First-principles data

Crystal; Space group; System; Functional; Remark; Result; observed
Mg3Au2Zn; P-3m1; (10-10) surface; r2SCAN; -; surface energy γ 0.96 J/m^2; -
Li2ZnSiS4; Pc; -; r2SCAN+rVV10; -; calculated E_g 3.94 eV; Li2ZnSiS4 (orthorhombic): band gap 3.9 eV
TaRhGe; Pnma; (210) surface; r2SCAN; -; surface energy γ 1.99 J/m^2; -
Y3P2Se; #164; -; r2SCAN+rVV10; -; mean atomic volume 23.1 Å³ per atom; -
Ca3La3Pt4; #38; -; r2SCAN+rVV10; -; ΔE_f -0.96 eV per atom; -
YPdPb; #189; interstitial hydrogen; r2SCAN; -; "binding energy of a single interstitial H atom 0.61 eV; volume change on inserting one H atom 1.7 Å^3; change in total magnetic moment of the cell on adding one H atom 0.00 Bohr magnetons"; -
La3Al2Sn2; Immm; -; PBEsol; the magnetic order is undecided; total magnetic moment per atom 0.12 μB per atom; -
YbRe3O12; #176; -; r2SCAN; -; "elongation ratio of the Wulff shape 2.39; degree of flatness of the equilibrium particle shape 1; Wulff area ratio A_{hkl}/A_total for the dominant form 64 %; Wulff-averaged surface energy 0.14 J/m^2; formation energy of a 5-nanometer particle -2.038 eV per atom"; -
RbLiS; #129; -; r2SCAN+rVV10; -; "crystallographic density D_x 2.99 g cm⁻³; energy above the lowest-energy combination of other phases -43 meV per atom; cohesive energy 3.25 eV per atom"; -
Mg3FeO4; #12; -; r2SCAN+U; -; ΔE_f -2.63 eV per atom; -
Bi4ZnO9; #13; -; HSE06; -; total magnetic moment per atom 0.00 μB per atom; -
Ca24CuMg7O32; #69; -; r2SCAN0; -; calculated E_g 4.47 eV; -
(112) Ca3Pd4As4 surface; #47; -; r2SCAN; -; vacuum work function 4.02 eV; -
W11Mo5; #6; interstitial helium; r2SCAN; -; "binding energy of a single interstitial He atom -6.08 eV; volume change on inserting one He atom 5.7 Å^3; change in total magnetic moment of the cell on adding one He atom 0.00 Bohr magnetons"; -
xilingolite (Pb3Bi2S6); -; -; r2SCAN+rVV10; -; mean atomic volume 26.2 Å³ per atom; Pb3Bi2S6 (Cmcm): volume 25.89 Å³/atom (diffraction)
Y6C3I2; #12; -; r2SCAN; -; ΔE_f -0.74 eV per atom; -